Ge2SiN4 (space group I-42d), +1% [001] uniaxial strain by HSE06 hybrid DFT -> cell parameter a 6.684 Å, c lattice constant 6.657 Å, calculated density 5.123 g/cm^3, average distance from each atom to its closest neighbor 1.769 Å, minimum first-shell distance around Ge 1.842 Å, longest Ge bond length in the first coordination shell 1.844 Å
Ti5Co4Ag (space group P4/mmm), +0.5% uniaxial strain along [110] by EAM (force field) (remark: doubtful: it relaxed to a cell whose proportions differ from the given one's by over 8%) -> V/N 15 Å³ per atom
Ag2MgSiO4 (space group I-4), at p = 2 GPa by WC -> effective mass of electrons 0.35 m0
CoNiPt2 (space group P-1) by DFT (PBEsol) -> V/N 13 Å³ per atom
Hf2TiPd2Ni2Sb4 (space group Pm), at p = 8 GPa by r2SCAN meta-GGA -> longest Sb bond length in the first coordination shell 3.048 Å, volume strain εV -5.776 %
SrPbHf2O6 (space group Imm2), -0.75% biaxial strain in the (100) plane by MACE-MPA-0 (machine-learned potential) -> strain energy 1.608 meV atom⁻¹, average in-plane stress (σxx + σyy)/2 (tensile > 0) -2.463 GPa
NaCN (space group Cc), at p = 0.5 GPa by vdW-DF-C09 -> V/N 16 Å³ per atom
CaGe4O9 (space group C2), (010) plane strained biaxially by -1% by MACE-MPA-0 (machine-learned potential) -> V/N 12 Å³ per atom
C15H7Cl2N4O2 (space group P21/c) by OFR2 -> hole effective mass mh* harmonically averaged over directions 1.230 m0
chalcopyrite LiInS2 (space group I-42d) by r2SCAN meta-GGA -> effective mass of electrons 0.33 m0
KNbS2 (space group P-6m2) by HSE06 hybrid DFT -> theoretical band gap 1.3 eV
SnGe11 (space group C222), (010) plane strained biaxially by -1% by HSE06 hybrid DFT -> theoretical minimum direct band gap 0.496 eV
C6H18N8O6S2 (space group P-1), (001) plane strained biaxially by -2.4% by HSE06+D3 -> theoretical minimum direct band gap 4.283 eV, strain energy 1.731 meV atom⁻¹, average in-plane stress (σxx + σyy)/2 (tensile > 0) -0.998 GPa
TaW3SSe7 (space group P3m1), -0.5% uniaxial strain along [11-20] by GFN1-xTB (tight binding) -> density of states N(E) averaged over approximately EF ± 0.4 eV 0.335 states/eV per atom, strain energy 0.218 meV atom⁻¹, σ (uniaxial, tension positive) -0.731 GPa
La3Ag2NiGa2Sn (space group Amm2) by DFT (PBEsol) -> V/N 22 Å³ per atom
Fe2Co2Si (space group R-3m) by HSE03 -> density of states N(E) averaged over approximately EF ± 0.2 eV 0.325 states/eV per atom, spin polarisation near the Fermi level -23.05 %, highest spin magnetic moment among all atomic sites 2.951 Bohr magnetons
zinc-blende MnTe by DFT (PBEsol) -> cell parameter a 6.242 Å, calculated density 4.986 g/cm^3, average distance from each atom to its closest neighbor 2.703 Å, minimum first-shell distance around Te 2.703 Å, longest Te bond length in the first coordination shell 2.703 Å [measured: a = 6.338 Å (α, zinc blende, 298 K); MnTe (hexagonal, P63/mmc): density = 6 g/cm³ (298 K)]
LaNiO6Br (space group P312) by r2SCAN+rVV10 (remark: not the ground state) -> V/N 13 Å³ per atom
BeHgZn2S3Se (space group Cm) by PET-OMat-S (machine-learned potential) -> softest optical mode frequency at q = 0 (negative if unstable) 32.88 cm^-1
Ti2Pt2InSb (space group I-42d), (001) plane strained biaxially by +2.4% by HSE06 hybrid DFT -> cell parameter a 6.306 Å, c lattice constant 12.07 Å, calculated density 9.996 g/cm^3, average distance from each atom to its closest neighbor 2.683 Å, minimum first-shell distance around Ti 2.690 Å, longest Ti bond length in the first coordination shell 3.154 Å
C8H14O4 (space group P1), (010) plane strained biaxially by +1% by HSE06+D3(BJ) -> theoretical minimum direct band gap 6.899 eV, hole effective mass mh* harmonically averaged over directions 2.981 m0
Bi2WO6 (space group Aea2) by DFT (PBEsol) -> V/N 14 Å³ per atom [measured: Bi2WO6 (Pca21): volume = 13.55 Å³/atom (diffraction)]
MgErCu2 (space group Fm-3m) by PBEsol+U+SOC (remark: not the ground state) -> total magnetic moment per atom 0.8 μ_B/atom
MgZnCu2N (space group P4/mmm) by TPSS -> density of states N(E) averaged over approximately EF ± 0.4 eV 0.342 states/eV per atom